LDA gives trigonal WMo₃N₄ [P-3m1] a volume of 9.7 Å³/atom. PET-OMAD-S (machine-learned potential) predicts that Ge3Si [P-6m2] has a volume of 22.0 Å³/atom. LAK gives orthorhombic Sn₃Ge₃Pb₄ [Imm2] a volume of 36.7 Å³/atom. PET-OMAD-S (machine-learned potential) gives tetragonal AlGaP₂ [P-4m2] a volume of 20.3 Å³/atom. PBEsol gives In2CO [P3m1] a volume of 16.3 Å³/atom. PBEsol predicts that monoclinic SnGe₃S₄ [Pm] has a volume of 20.7 Å³/atom. PET-MAD-S 1.6+D3(BJ) (machine-learned potential) predicts that Cs4BiTaCl12 [R-3m] (+1% biaxial strain in the (0001) plane) has a volume of 31.8 Å³/atom. PBEsol predicts that trigonal SnGe₂S₃ [P3m1] has a volume of 20.6 Å³/atom. GFN1-xTB (tight binding) gives rhombohedral Ti₅CN₄ [R-3m] (biaxial ε_∥ = -2%, (0001) plane) a volume of 9.1 Å³/atom. PBE predicts that Cd2Zn6SeS5Te2 [Cmm2] (+2% biaxial strain in the (001) plane) has a volume of 24.6 Å³/atom. PBE gives trigonal Cu₂InGaO₄ [P-3m1] (biaxial ε_∥ = +1.2%, (0001) plane) a volume of 13.1 Å³/atom. PBE predicts that WCrO6 [Cmm2] has a volume of 13.6 Å³/atom. PET-OMat-S (machine-learned potential) predicts that double perovskite strontium copper tungstate (at p = 10 GPa) has a volume of 12.0 Å³/atom. Experimentally, Sr2CuWO6 (I4/m) at ambient pressure has a volume of 12.40 Å³/atom (diffraction). PBE+D3(BJ) predicts that Janus SnSSe [P3m1] (biaxial ε_∥ = -2.4%, (0001) plane) has a volume of 23.4 Å³/atom. PET-OMat-S (machine-learned potential) predicts that trigonal CdZn₅O₆ [P3m1] (at p = 16 GPa) has a volume of 11.8 Å³/atom. r2SCAN gives rhombohedral IrCu₂Al [R3m] (at p = 5 GPa) a volume of 12.5 Å³/atom.